Ag₃Sc₃SnSe₈ in R-3m by r2SCAN → cell volume per atom 23.4 A^3/atom
BaNiAl6 in P4/mmm by r2SCAN → cell volume per atom 19.8 A^3/atom
CsRbHfSe₃ in C2/c by r2SCAN+rVV10 → cell volume per atom 35.2 A^3/atom
C₁₂H₁₂GdNaO₁₂ in C222₁ by r2SCAN+rVV10 → cell volume per atom 10.2 A^3/atom
Cs5Au2O in Cmcm by r2SCAN → cell volume per atom 53.4 A^3/atom
Y4RuGa in C2/c by r2SCAN → cell volume per atom 26.5 A^3/atom
K₃InBi₂ in Ibam by r2SCAN+rVV10 → cell volume per atom 40.9 A^3/atom
Cr(OH)₃ in R-3 by r2SCAN+U → cell volume per atom 7.4 A^3/atom
KPbCeCl₆ in P-31c by r2SCAN+U → cell volume per atom 34.5 A^3/atom
Ce₅AsS₄ in I4/mmm by r2SCAN → cell volume per atom 25.3 A^3/atom
MgCd₅P₂Cl₆ in P-3m1 by r2SCAN+rVV10 → cell volume per atom 24.9 A^3/atom
OsC3O3I2 in C2/m by r2SCAN+rVV10 → cell volume per atom 21.4 A^3/atom
TiV4Fe in C2/m by r2SCAN → cell volume per atom 13.6 A^3/atom
TlZnInSe3 in P21/m by r2SCAN+rVV10 → cell volume per atom 26.5 A^3/atom
K₂Pt(NO₂)₄Cl₂ in P2₁/c by r2SCAN → cell volume per atom 16.8 A^3/atom; vs experiment: volume 17.03 Å³/atom (diffraction)
ZnPt₃O₈ in R-3m by r2SCAN+rVV10 → cell volume per atom 11.6 A^3/atom